Calculated properties

Experiment gives CsCuBr3 (C2221) a volume of 30.98 Å³/atom (diffraction). We ran r²SCAN+U+rVV10 on CsCuBr3 [#20] and found that its average volume per atom is 30.0 Å³/atom.
We ran r²SCAN on IrCu5 [#12] and found that its magnetic moment is 0.07 Bohr magnetons per atom.
We ran r²SCAN on MgIr4Zn2Ge [P4/mmm] and found that its free-carrier plasma frequency is 6.54 eV, its v_F,rms is 10.1 ×10⁵ m/s, its ρλ is 11.8 ×10⁻¹⁶ Ω m², its smallest intraband plasma frequency is 6.07 eV, its highest plasma frequency ω_p in any direction is 6.77 eV and its best-axis ρλ is 11.0 ×10⁻¹⁶ Ω m².
When CaTiGeO5 [#15] is calculated with r²SCAN, the m* of holes at 31° from the normal to (100) is 1.5 m₀, the m* of holes at 31° from the c-axis is 4.0 m₀ and the effective mass of holes in the b direction is 9.5 m₀.
We ran r²SCAN on Hf3Rh [P4/mmm] and found that its V_zz at the Rh nucleus is -2.82 ×10²¹ V/m² and its η_Q(Rh) is 0.00.
When MgCuIn4 [I4/mcm] is calculated with r²SCAN (remark: metallic, and in good metals electrons carry most of the heat), the bulk/shear modulus ratio is 2.25, the speed of sound (longitudinal) is 3.58 km s⁻¹, the S-wave velocity V_S is 1.89 km s⁻¹, the average sound velocity is 2.11 km s⁻¹, the Debye temperature is 224 K and the theoretical minimum κ_L is 0.52 W/m·K.
When Zr2Cu2Au [P4/mbm] is calculated with r²SCAN, the Im ε_inter at ħω = 0.5 eV is 50, the Im ε_inter at ħω = 0.75 eV is 29, the Im ε_inter at ħω = 1 eV is 19, the Im ε_inter at ħω = 1.25 eV is 19, the Im ε_inter at ħω = 1.5 eV is 20 and the Im ε_inter at ħω = 2 eV is 19.
We ran r²SCAN on SrBiCuS3 [#62] and found that its average volume per atom is 22.4 Å³/atom.
We ran HSE06 on Cs2BaZn3F12 [#166] and found that its calculated bandgap E_g for a single spin orientation is 8.19 eV.
We ran r²SCAN on TiAu3Zn5 [#193] and found that its D(E_F) with spin-orbit interaction is 0.28 per eV per atom.
When AgMnO3 [#65] is calculated with r²SCAN+U, the Re ε_r at 633 nm wavelength is 6.7 and the ε_2 at 633 nm is 9.1.
When MgMn2WO6 [#14] is calculated with r²SCAN+U, the rigidity modulus is 79.9 GPa, the modulus of elasticity in tension is 206 GPa, the Poisson coefficient is 0.29, the ρ is 6.41 g/cm^3, the bulk modulus B is 159 GPa and the A_U is 0.06.
When LaMgNi8B2 [P6/mmm] is calculated with r²SCAN, the NN Ni–B separation is 1.97 Å, the Ni–Ni nearest-neighbor distance is 2.48 Å, the NN Mg–Ni separation is 2.83 Å and the NN La–Ni separation is 2.86 Å.
We ran r²SCAN on Pt2Cu2Au3 [P-1] and found that its spectral width of the hyperbolic regime is 0.00 eV and its average interband dielectric loss factor ε″ over the 800–2500 nm band is 36.
We ran r²SCAN on BaPdPtIn5 [#44] and found that its reflectance (λ = 450 nm) is 57 %, its reflectance (λ = 550 nm) is 64 %, its reflectance (λ = 633 nm) is 67 % and its reflectance (λ = 650 nm) is 67 %.
We ran r²SCAN on NiZnAl4 [#141] (remark: metallic, and in good metals electrons carry most of the heat) and found that its Wiedemann–Franz estimate of κ_e at T = 300 K is 110 W/m·K, its bulk/shear modulus ratio is 1.79, its speed of sound (longitudinal) is 6.66 km s⁻¹, its S-wave velocity V_S is 3.77 km s⁻¹, its average sound velocity is 4.19 km s⁻¹, its Debye temperature is 495 K and its theoretical minimum κ_L is 1.2 W/m·K.
When LaAg3Ga [#63] is calculated with r²SCAN, the electron occupation of the 4s subshell per gallium atom is 1.3, the band center ε_4s − E_F of occupied Ga states is -6.54 eV, the electron occupation of the 4p subshell per gallium atom is 2.6 and the band center ε_4p − E_F of occupied Ga states is -2.25 eV.
We ran r²SCAN on Ba2Zn2(PO4)2(TeO3) [P21/c] and found that its m* of holes at 2° from the a-axis is 2.4 m₀ and its m* of holes at 2° from the normal to (001) is 43 m₀.
We ran r²SCAN+rVV10 on K5H3Br2 [#12] and found that its effective mass of holes in the b direction is 4.5 m₀, its hole effective mass along the a axis is 6.7 m₀ and its effective mass of holes along c* is 20 m₀.
We ran r²SCAN on HfTiZn [#107] and found that its unscreened Drude plasma frequency ħω_p is 3.89 eV, its minimum unscreened plasma energy over polarizations is 3.09 eV, its energy of the lowest-lying plasmon is 15.31 eV, its α_s (opaque sample) is 45 %, its visible light transmittance of a 10 nm film is 17 % and its spectral width of the hyperbolic regime is 0.00 eV.
We ran r²SCAN on Ti2NbIn [Cmcm] and found that its orbital-resolved DOS at E_F for Ti 3d (eV⁻¹ per Ti atom) is 1.25, its orbital-resolved DOS at E_F for Nb 4d (eV⁻¹ per Nb atom) is 0.78, its orbital-resolved DOS at E_F for In 5s (eV⁻¹ per In atom) is 0.012 and its orbital-resolved DOS at E_F for In 5p (eV⁻¹ per In atom) is 0.34.
We ran r²SCAN on LaRhC2 [#76] and found that its rigidity modulus is 57.4 GPa, its modulus of elasticity in tension is 153 GPa, its Poisson coefficient is 0.33, its ρ is 7.27 g/cm^3, its bulk modulus B is 148 GPa and its A_U is 0.85.
We ran r²SCAN+rVV10 on C16H12F3NO4S [#2] and found that its calculated energy band gap is 3.85 eV.
We ran r²SCAN+rVV10 on Tl3CrSb2Te6 [#12] and found that its E_f is -0.29 eV/atom.